alabandite (manganese sulfide) | LDA (remark: not the ground state) | density of states within about 0.2 eV of the Fermi level 0.675 states/eV per atom | mean Fermi velocity 5.248 10⁵ m/s | spin polarisation near the Fermi level -20.05 % | largest spin moment on one atom 3.866 μB [lab value: ordered moment 5 μB (α, for Mn, low temperature, neutron diffraction)]
Li₂La₂GaSi₂ in No. 36 | PBEsol | energy of formation -0.6 eV per atom
Cr₆ReO₁₂ in No. 148 | PBE+U | lattice constant a 9.179 Å | lattice constant c 8.255 Å
HfNbS₄, two-dimensional crystal | LDA | density of states within about 0.2 eV of the Fermi level 0.367 states/eV per atom
Al2NP in P3m1, -0.75% biaxial strain in the (0001) plane | PBE | strain normal to the (0001) plane 0.354 %
Mg3ZnCd2S3Se3 in Cm, -3% uniaxial strain along [010] | r²SCAN | mean electron mass 0.20 electron masses
ScGaAl₂O₆ in No. 164 | PBE | hole mass (harmonic mean over directions) 0.867 m_e | shear modulus (Hill average) 100.1 GPa | Young's modulus (Hill average) 256.7 GPa | elastic constant C11 321.6 GPa | elastic constant C12 157.6 GPa
ZnB₂CSi in No. 31, at 6 GPa | LDA | volume 11 Å³ per atom
15R-zinc sulfide, -1.2% uniaxial strain along [11-20] | PBE | hole mass (harmonic mean over directions) 0.455 m_e | energy relative to the unstrained cell 0.708 meV/atom | uniaxial stress, positive in tension -1.062 GPa [lab value: unstrained ZnS (phase not stated): hole mass 0.59 m_e]
SnSeTe, sheet, +3.6% biaxial strain in its plane | PBEsol | mean distance to the nearest neighbour 2.832 Å | height between the outermost atoms 3.276 Å | shortest distance from Sn to its first shell of neighbours 2.786 Å | longest distance from Sn to its first shell of neighbours 2.926 Å
Ca₃PbF₈ in No. 221 | LDA (VWN) | theoretical band gap 4.9 eV
BaPbNb₂O₆ in No. 123, on the lattice of BaPbTi2O6 | PBEsol | mean distance to the nearest neighbour 2.135 Å | mean distance from the Nb site to its 6 nearest neighbours 1.973 Å
TiSn₂Se₆, two-dimensional crystal, +3% uniaxial strain along a shortest lattice vector, other dimensions held | PBE | ionization potential 5.8 eV
MoSTe in R3m, -1% uniaxial strain along [1-100] | PET-OMat-S+D3(BJ) (machine-learned potential) | energy relative to the unstrained cell 0.977 meV/atom | uniaxial stress, positive in tension -1.739 GPa
ordered Ge₀.₇₅Si₀.₂₅O₂ in No. 65, +1.5% biaxial strain in the (100) plane | r²SCAN | mean electron mass 0.29 electron masses
MgZn₂O₃ in No. 119 | PBEsol | volume 12 Å³ per atom
CoTi in No. 166 | PET-OMat-S (machine-learned potential) | energy of formation -0.1 eV per atom [lab value: CoTi (Pm-3m): formation enthalpy -82.6 kJ/mol (298 K, direct synthesis calorimetry)]
Sn4Se3STe4, sheet | HSE03 (remark: doubtful: the step to a band edge, which was taken from another method's bands, may not hold here) | work function 5.7 eV
Ru₃Ir in No. 25 | r²SCAN | volume 14 Å³ per atom
KTiZr2O6 in P4/mmm | LDA | density of states at the Fermi level 0.233 states/eV per atom | spin polarisation near the Fermi level 100 % | largest spin moment on one atom 1.184 μB
YSc₂InN₄ in No. 139 | optB88-vdW (remark: without LO-TO splitting) | top optical phonon 536 cm⁻¹
β-quartz germanium dioxide | PBE | volume 17 Å³ per atom [lab value: GeO2 (P42/mnm): volume 9.23 Å³/atom (diffraction)]
sodium orthosilicate in No. 2, -3% uniaxial strain along [010] | PBE | longest distance from Na to its first shell of neighbours 2.518 Å | mean transverse strain 0.767 %
CoNiSi₄ in No. 166, -0.8% biaxial strain in the (0001) plane | PET-MAD-S 1.6 (machine-learned potential) | volume 13 Å³ per atom